Computed values

| Compound | Space group | Case | Method | Result | measured |
|---|---|---|---|---|---|
| trigonal PbZn5S4Se2 | P3m1 | - | HSE06 hybrid DFT | calculated minimum direct band gap 1.769 eV | - |
| tetragonal Ga4BP5 | I-4m2 | - | B3LYP | calculated minimum direct band gap 1.994 eV | - |
| ZrHfS3Se | Cm | - | DFT-LDA | calculated minimum direct band gap 0.461 eV | - |
| monoclinic LaMoN3 | P2_1/m | -1% biaxial strain in the (001) plane | r2SCAN meta-GGA | calculated minimum direct band gap 1.603 eV | - |
| trigonal Pt5S8Se2 | P-3m1 | +3% uniaxial strain along [1-100] | HSE06+D3 | calculated minimum direct band gap 1.347 eV; energy difference ΔE with respect to the unstrained lattice 8.812 meV/atom; σ_uniaxial (tensile > 0) 5.092 GPa | - |
| C5H4N2O3Se2 | P-1 | at 2 GPa | HSE06+D3 | calculated minimum direct band gap 3.177 eV | - |
| trigonal Hf2Sn3S4Se6 | P3m1 | +0.75% biaxial strain in the (0001) plane | HSE06+D3(BJ) | calculated minimum direct band gap 1.801 eV | - |
| NaO2I | C2/c | - | AM05 | calculated minimum direct band gap 0.758 eV | - |
| BN | F-43m | +1.2% shear strain between [110] and [001] | HSE06 hybrid DFT | calculated minimum direct band gap 10.44 eV; 50th-percentile optical transition energy 14.39 eV; energy difference ΔE with respect to the unstrained lattice 1.263 meV/atom; shear stress 5.791 GPa | BN (hexagonal (layered), P63/mmc): smallest direct gap = 6.42 eV (film, 300 K, photocurrent excitation spectroscopy) |
| C22H4F8O2 | P-1 | - | HSE06+D3(BJ) | calculated minimum direct band gap 2.901 eV | - |
| monoclinic C14H10 | P2_1 | at 3 GPa | HSE06+D3 | calculated minimum direct band gap 3.399 eV | - |
| alpha-magnesium sesquicarbide | - | at 6 GPa | r²SCAN+rVV10 | calculated minimum direct band gap 2.949 eV | - |